DFT results

| crystal | space group | case | theory | result | measured |
|---|---|---|---|---|---|
| sphalerite ZnTe | - | - | GLLB-SC | computed E_g 2.1 eV | band gap 2.26 eV (bulk) |
| BiTeCl | P63mc | Se substituting for Cl, 1 in 8 | PBE+D3(BJ) | cell parameter a 4.232 Å; lattice constant c 12.43 Å; average bond length at the dopant site (3 nearest neighbors) 2.952 Å; ΔV/V (per-atom volumes) -0.799 % | - |
| wurtzite GaP | P63mc | - | optB88-vdW | computed max. energy gap near E_F 1.395 eV; computed energy of the lowest unoccupied state relative to the highest occupied state 1.395 eV | GaP (P63mc): band gap 2.19 eV (nanostructure, film, 10 K, photoluminescence excitation) |
| MoSeTe | Pmn21, orthorhombic | isolated sheet, 3 ML | DFT-r2SCAN | density of states within about 0.2 eV of the Fermi energy 0.259 states/eV per atom | - |